DFT results

crystal	symmetry	system	theory	calculated band gap E$_{g}$ [eV]	experiment
LaMnSbTe	Pmmn	-	r2SCAN+rVV10	0.2	-
NiY$_{2}$SrO$_{5}$	P2$_{1}$2$_{1}$2$_{1}$, No. 19	-	r2SCAN+U	3.5	-
Ga$_{5}$Co	I4/mcm, No. 140	-	DFT (r2SCAN)	0.0	-
KScO2	I-42d	-	hybrid DFT (HSE06)	5.3	-
Ti3Fe3GaGe2	P-62m	-	DFT (r2SCAN)	0.0	-
MoCoN$_{2}$	P6$_{3}$/mmc, No. 194	-	hybrid DFT (HSE06)	1.0	-
Cs4(CN)Br3	Aem2	-	hybrid DFT (HSE06)	5.8	-
TaSiN3	Pc	-	DFT (r2SCAN)	1.9	-
MoNb$_{2}$O$_{6}$	P2$_{1}$/c, No. 14	-	DFT (r2SCAN)	0.4	-
(C2H5ON)(As4O6)	P-1	-	HSE06+D3	5.0	-
Pd$_{2}$Ti$_{4}$La	Pmmn, No. 59	-	DFT (r2SCAN)	0.0	-
Pt4CuSb3	R-3m	no spin	r2SCAN+rVV10	0.0	-
GeS$_{2}$ (germanium disulfide)	Cmce, No. 64	without spin polarization	r2SCAN+rVV10	2.6	GeS2 (phase not stated): band gap 3.4 eV
La$_{2}$Ge$_{2}$VN$_{5}$	C2, No. 5	-	DFT (r2SCAN)	1.0	-
AlPO$_{4}$ (aluminum phosphate)	Cc, No. 9	-	DD-RSH-CAM	10.8	AlPO4 (phase not stated): optical gap 8.1 eV
Pt$_{2}$Ir$_{3}$P$_{2}$	Pmmn, No. 59	-	r2SCAN+rVV10	0.0	-
Al$_{3}$SbTe$_{3}$	R3m, No. 160	-	hybrid DFT (HSE06)	1.4	-
Ba$_{3}$SiSe$_{5}$	I4/mcm, No. 140	-	DFT (r2SCAN)	2.0	Ba3SiSe5 (orthorhombic, Pnma): band gap 2.58 eV
SnCa$_{4}$O$_{5}$	P2$_{1}$/c, No. 14	-	DFT (r2SCAN)	2.5	-
Al(N$_{3}$)$_{3}$ (aluminum azide)	R$\bar{3}$, No. 148	-	DD-r2SCANH	7.2	-
BiSrNaO$_{4}$	P4$_{1}$22, No. 91	-	hybrid DFT (HSE06)	2.9	-
SrSb$_{2}$	P2$_{1}$/m, No. 11	-	HSE06 with spin-orbit coupling	0.1	-
Fe$_{2}$O$_{3}$ (ferric oxide)	I2$_{1}$2$_{1}$2$_{1}$, No. 24	-	r2SCAN+U	1.6	Fe2O3 (rhombohedral corundum, R-3c): band gap 2.06 eV (powder, UV-vis diffuse reflectance)
ScBeON	Pca2$_{1}$, No. 29	-	hybrid DFT (HSE06)	1.9	-
MoWBeZnN$_{4}$	R3m, No. 160	-	hybrid DFT (HSE06)	0.6	-
Cu3Ga2P4	P-6m2	-	r2SCAN+rVV10	0.0	-
HfCuAg2	P21/m	-	DFT (r2SCAN)	0.0	-
HfNpPa$_{2}$Bi$_{2}$O$_{12}$	Pm, No. 6	-	hybrid DFT (HSE06)	3.3	-
AgNaF$_{2}$	R$\bar{3}$m, No. 166	-	hybrid DFT (HSE06)	3.4	-
RuFeNiMgO$_{6}$	R3, No. 146	-	hybrid DFT (HSE06)	2.3	-
SnZnS	C2/m, No. 12	-	r2SCAN+rVV10	0.0	-
BeCu$_{5}$Te$_{8}$Cl$_{8}$	Ibam, No. 72	-	hybrid DFT (HSE06)	0.8	-